Crystal; Space group; Case; Functional; Remark; Result; experiment
Li4CaN2; I41/amd; +1.2% biaxial strain in the (001) plane; PBEsol; -; volume per atom 12.9 Å³ per atom; -
La2IrCuSb4; P-4m2, no. 115; -; PBE; -; volume per atom 25.6 Å³ per atom; -
3C-silicon carbide; -; +1.2% [001] uniaxial strain; RPBE; -; lowest ω_opt(Γ) (< 0 if imaginary) 761.6 cm⁻¹; -
Sc4CdAs4S; R3m, no. 160; -; PBE; -; electron band mass 3.81 m₀; -
CaSrHf2O6; Pmm2; -; MACE-MPA-0 (machine-learned potential); -; volume per atom 14.2 Å³ per atom; -
Zn3GeO4; R3m; -; LDA; doubtful; m_h* (harmonic average over directions) 3.385 m₀; -
bcc Fe; Im-3m; +1.5% uniaxial strain along [110]; LDA; -; volume per atom 10.5 Å³ per atom; unstrained Fe (Im-3m): volume 11.77 Å³/atom (300 K, diffraction)
Fe3Sn; P63/mmc; on the lattice of Fe3Ge; optB86b-vdW; -; magnetic moment per atom 1.49 μB per atom; Fe3Sn (P63/mmc): net moment 1.7 μB/atom (at 2 K, by SQUID magnetometry, on a single crystal)
W3ReS6Se2; P3m1, no. 156; -; vdW-DF; doubtful: it includes the strain energy of another functional's geometry; E_f -0.58 eV per atom; -
ScInAlN3; P3m1, no. 156; -; HSEsol; -; theoretical direct band gap 2.681 eV; -
Ruddlesden–Popper Li2SrNb2O7; Cmcm, no. 63; -0.5% [010] uniaxial strain; PBE; -; theoretical energy band gap 1.79 eV; -
Hf3ZrN2; Amm2, no. 38; -2% (001) biaxial strain; PBE; -; volume per atom 15.3 Å³ per atom; -
Na3AgS2; Ibam, no. 72; +1% (001) biaxial strain; PBE; -; electron band mass 0.39 m₀; -
Ga3PAsSb; Imm2, no. 44; at the lattice parameters of In3PAsSb; B3LYP; doubtful: the run may have ended in a false, metastable or unconverged electronic or spin state; theoretical direct band gap 0.330 eV; -
Ga4P3As; Amm2, no. 38; +2.25% [100] uniaxial strain; GFN1-xTB (tight binding); -; volume per atom 23.1 Å³ per atom; -
bismuth scandate; R3c, no. 161; -; MACE-MPA-0 (machine-learned potential); -; volume per atom 14.2 Å³ per atom; BiScO3 (C2): volume 13.73 Å³/atom (diffraction)
cubic antiperovskite Ca3NSb; -; -; r²SCAN; -; volume per atom 22.9 Å³ per atom; volume 22.87 Å³/atom (diffraction)
LaSn2TaO6; C2/m, no. 12; -; MACE-MPA-0 (machine-learned potential); -; lowest ω_opt(Γ) (< 0 if imaginary) -78.38 cm⁻¹; -
α-Si3N4; P31c; -1.5% biaxial strain in the (0001) plane; PBE; -; strain component in the direction normal to (0001) 0.867 %; -
NbMo3O8; C222, no. 21; -; SevenNet-l3i5 (machine-learned potential); -; lowest ω_opt(Γ) (< 0 if imaginary) 84.50 cm⁻¹; -
RbAlPBr; Cc; +1% biaxial strain in the (100) plane; vdW-DF-C09; -; "m_h* (harmonic average over directions) 1.717 m₀; strain energy per atom 0.668 meV per atom; average in-plane normal stress (+ tensile, − compressive) 0.351 GPa"; -
La4SbAs3; Pm-3m; -; AM05; doubtful; "polycrystalline shear modulus in the Voigt-Reuss-Hill approximation 27.04 GPa; Young's modulus (Voigt–Reuss–Hill average) 70.80 GPa; elastic stiffness coefficient c11 136.9 GPa; elastic stiffness coefficient c12 24.35 GPa; elastic stiffness coefficient c44 15.75 GPa; ν_VRH 0.309"; -
FeCo2Te4; C2/m, no. 12; external pressure of 10 GPa; PBE; -; "cell length a 11.98 Å; cell parameter along the b axis 3.780 Å; unit-cell parameter c 6.450 Å; crystallographic density D_x 9.034 g/cm3; average nearest-neighbor distance ⟨d_NN⟩ 2.489 Å; shortest bond length from Te to its first coordination sphere 2.473 Å"; -
Mg2Cd2Te3Se; C2, no. 5; -1% (001) biaxial strain; PBEsol; -; volume per atom 31.7 Å³ per atom; -